First-principles data

formula; space group; measured; theory; calculated band gap [eV]
Al33 Co14 Ti12; R-3m, no. 166; -; DFT (r2SCAN); 0.0
Ni1 O6 Ta2; P4_2/mnm, no. 136; -; hybrid DFT (HSE06); 4.4
Mo3 O12 Y2; R-3c, no. 167; Mo3 O12 Y2 (phase not stated): optical gap = 4.1 eV (undoped, sol-gel sample, absorbs water, optical absorption); hybrid DFT (HSE06); 5.5
Ce1 O16 Th6 Zr1; R-3m, no. 166; -; hybrid DFT (HSE06); 3.1
C31 F96 P2 S15; P1, no. 1; -; hybrid DFT (HSE06); 2.5
Ge8 Hf5 Sc3 Se24 Y1; Cm, no. 8; -; r²SCAN+D4; 0.4
La4 O28 Rb4 Re1 Sb1 Ta6; P1, no. 1; -; r²SCANh; 1.7
Ir1 Rh1; I4_1/amd, no. 141; -; DFT (r2SCAN); 0.0
Cs6 F7 O11 Sb1 Te5; P-1, no. 2; -; hybrid DFT (HSE06); 4.9
NiAs-type MgTe; P6_3/mmc, no. 194; MgTe (phase not stated): band gap = 3.49 eV; hybrid DFT (HSE06); 1.5
Cu1 Se2 Y1; Pnma, no. 62; -; DD-r²SCANH with spin-orbit coupling; 2.3
Cr4 K1 P4 Sr2; P4mm, no. 99; -; r²SCAN+rVV10; 0.0
Os1 S1 Sb1; Pbca, no. 61; Os1 S1 Sb1 (P21/c): band gap = 1.2 eV (powder, 300 K, handbook value); DD-RSH-CAM with spin-orbit coupling; 1.2
Mg1 S3 Zn2; Cmc2_1, no. 36; -; hybrid DFT (HSE06); 3.8
Be2 S3 Zn1; P3_1, no. 144; -; hybrid DFT (HSE06); 4.8
As2 La4 Se3; Immm, no. 71; -; DFT (r2SCAN); 0.9
(N2Se2S)(CF3SO3); P21/c; -; hybrid DFT (HSE06); 1.9
B5 C2 N3 Na2; C2/c, no. 15; -; hybrid DFT (HSE06); 2.0
Mo2 N1; I4_1/amd, no. 141; Mo2 N1 (phase not stated): band gap = 0 eV (a metal, no gap); hybrid DFT (HSE06); 0.0
B3 Be1 Ga1 O7; Pnna, no. 52; -; hybrid DFT (HSE06); 6.4
Cd1 Cl1 H1 O1; P6_3mc, no. 186; -; G0W0 with spin-orbit coupling; 4.9
Be1 N2 Ti1; P6_3mc, no. 186; -; hybrid DFT (HSE06); 2.2
B1 Cs1 K1 Na1 P2; P4/nmm, no. 129; -; hybrid DFT (HSE06); 2.6
Ba4 Ga1 N3 O1; Pbca, no. 61; -; hybrid DFT (HSE06); 2.2